Computed values

With PBE, we obtain for Rb2LiCuTe2 (No. 115) a calculated bandgap of 0.95 eV. With HSE06, we obtain for CsTlSr2Cl6 (I4/mmm) a calculated bandgap of 4.29 eV. Measurements on ThNF (R-3m) find a band gap of 3.0 eV (approximate experimental value). With HSE06, we obtain for thorium nitride fluoride (No. 59) a calculated bandgap of 2.88 eV. With r2SCAN, we obtain for Na4NiO4 (P-1) a calculated bandgap of 0.14 eV. With HSE06, we obtain for Mg2WTe2Cl4 (R3m) a calculated bandgap of 1.35 eV. With HSE06, we obtain for ordered Mg0.75Zn0.25S (No. 215) a calculated bandgap of 4.10 eV. With HSE06, we obtain for Hg6I5Cl (No. 156) a calculated bandgap of 1.54 eV. Calculations on Ba2CaMg3P4 (No. 132) with HSE06 yield a calculated bandgap of 1.16 eV. With HSE06, we obtain for KCrTe (No. 129) a calculated bandgap of 1.03 eV. With HSE06, we obtain for RbAuBr2 (No. 121) a calculated bandgap of 3.24 eV. With HSE06, we obtain for Yb2ScTaO6 (No. 225) a calculated bandgap of 2.38 eV. Measurements on Tl3SbS3 (R3m) find a band gap of 1.78 eV (optical spectroscopy). Calculations on Tl3SbS3 (No. 160) with G0W0 with spin-orbit coupling yield a calculated bandgap of 1.08 eV.